crystal, symmetry, system, method, result, observed
chalcopyrite CuInTe2, -, lattice parameters and atomic positions from r2SCAN+rVV10, HSE06 with spin-orbit coupling, computed minimum direct energy gap 0.77 eV, band gap = 0.95 eV
CsCl-type CsI, Pm-3m, -, revPBE+D3, incompressibility 10 GPa, bulk modulus = 12.6 GPa (adiabatic)